Simulation summary

* hexagonal close-packed yttrium: PBE0 net moment 0.69 μB per atom
* B2 nickel monoaluminide: LAK elastic constant C33 215 GPa, elastic constant C44 131 GPa, elastic constant C66 131 GPa [experiment: C44 116.8 GPa (single crystal)]
* orthorhombic BaCoF4 (space group Cmc2_1): DFT-PBEsol volume 14.6 Å³ per atom [experiment: volume 15.02 Å³/atom (diffraction)]
* B20 iron monogermanide: HSEsol volume 13.3 Å³ per atom [experiment: volume 12.89 Å³/atom (diffraction)]
* skutterudite iridium triarsenide: r2SCAN+D4 bulk modulus 148 GPa [experiment: bulk modulus 150 GPa (skutterudite)]
* orthorhombic trichromium dicarbide: DFT-r2SCAN isotropic shear modulus 166 GPa, isotropic Young's modulus 402 GPa, isotropic Poisson's ratio 0.213, elastic constant C11 343 GPa, elastic constant C12 144 GPa, elastic constant C13 144 GPa [experiment: shear modulus 182 GPa (polycrystal, ultrasonic interferometry), Young's modulus 373 GPa (orthorhombic, ceramic), Poisson's ratio 0.28]
* tetragonal Sr2CuO2Br2 (space group I4/mmm), after r2SCAN+rVV10 structural relaxation: r2SCAN+rVV10 with independent particles and r2SCAN+rVV10's gap, where absorption reaches 1 per μm (remark: by direct transitions alone, 0.62 eV above the indirect gap) calculated optical gap 1.19 eV
* tetragonal dicobalt boride (space group I4/mcm): rev-vdW-DF2 energy of formation -0.24 eV per atom
* manganocolumbite (manganese(II) niobate): PBE0 (remark: in its own antiferromagnetic order) net moment 0.00 μB per atom
* tetragonal yttrium tetraboride (space group P4/mbm): r2SCAN0 volume 10.1 Å³ per atom [experiment: volume 10.16 Å³/atom (diffraction)]
* α-titanium aluminium carbide 312: SCAN lattice constant a 3.064 Å, lattice constant c 18.590 Å [experiment: a = 3.075 Å (312 MAX phase)]
* orthorhombic LaFeO3 (space group Pnma): r2SCAN+D4 volume 12.1 Å³ per atom [experiment: volume 12.11 Å³/atom (diffraction)]
* hexagonal Nd3Ga3Ge2O10S3 (space group P-62c): HSEsol energy of formation -2.31 eV per atom
* rock-salt scandium mononitride: BLYP lattice constant a 4.552 Å [experiment: a = 4.5 Å (rock salt)]
* cubic PdIn (space group Pm-3m): r2SCAN+D3 longitudinal speed of sound 4.25 km/s, transverse speed of sound 1.89 km/s, Debye temperature 241 K
* orthorhombic LaAu (space group Pnma): rev-vdW-DF2 energy of formation -0.85 eV per atom